Formula, Symmetry, System, Functional, Volume [Å3/atom], measured
rock-salt InAs, -, -, revPBE+D3(BJ), 22.3, InAs (F-43m): volume 27.79 Å³/atom (diffraction)
MoIrSiGe, Pmm2, at 9 GPa, PET-OMAD-S (machine-learned potential), 13.3, -
Bi2Ru2O7 pyrochlore, -, ε_biax = -0.5% in the (001) plane, PET-OMat-S+D3(BJ) (machine-learned potential), 12.4, -
monoclinic WC3O8, C2, pressurized to 16 GPa, DFT-PBEsol, 8.3, -
orthorhombic Ba2LaCu3O7, -, ε_biax = +1% in the (001) plane, DFT-PBEsol, 13.7, -
B1 CaSe, -, "ε_[110] = -0.75%, uniaxial", DFT-PBE, 26.4, -
Fe2GaN3, Imm2, -, DFT-PBEsol, 10.0, -
orthorhombic HfZrTi2Si4, Pmm2, -, MACE-MPA-0 (machine-learned potential), 16.3, -
hexagonal Au2AlSn, P-6m2, "ε_[0001] = -0.75%, uniaxial", SCAN, 20.0, -
rhombohedral ordered In0.8Ga0.2Bi, R3m, ε_biax = +1.5% in the (0001) plane, PBE+D3(BJ), 38.4, -
trigonal Ga5AlAs6, P3m1, -, AM05, 23.2, -
tetragonal Y5Ni2Bi, I4/mcm, ε_biax = -2.4% in the (001) plane, PET-OMAD-S (machine-learned potential), 24.0, -
ZrPdSn, F-43m, -0.75% biaxial strain in the (111) plane, DFT-PBEsol, 20.7, unstrained ZrPdSn (F-43m): volume 21.05 Å³/atom (diffraction)
4H-Ge, -, ε_biax = -2.4% in the (0001) plane, DFT-PBE, 23.0, "unstrained Ge (Fd-3m): volume 22.63 Å³/atom (298 K, diffraction)"
zinc-blende CdS, F-43m, -, MACE-MPA-0 (machine-learned potential), 26.3, volume 24.81 Å³/atom (diffraction)
GaAl6P7, R3m, +3% uniaxial strain along [1-100], revPBE, 21.6, -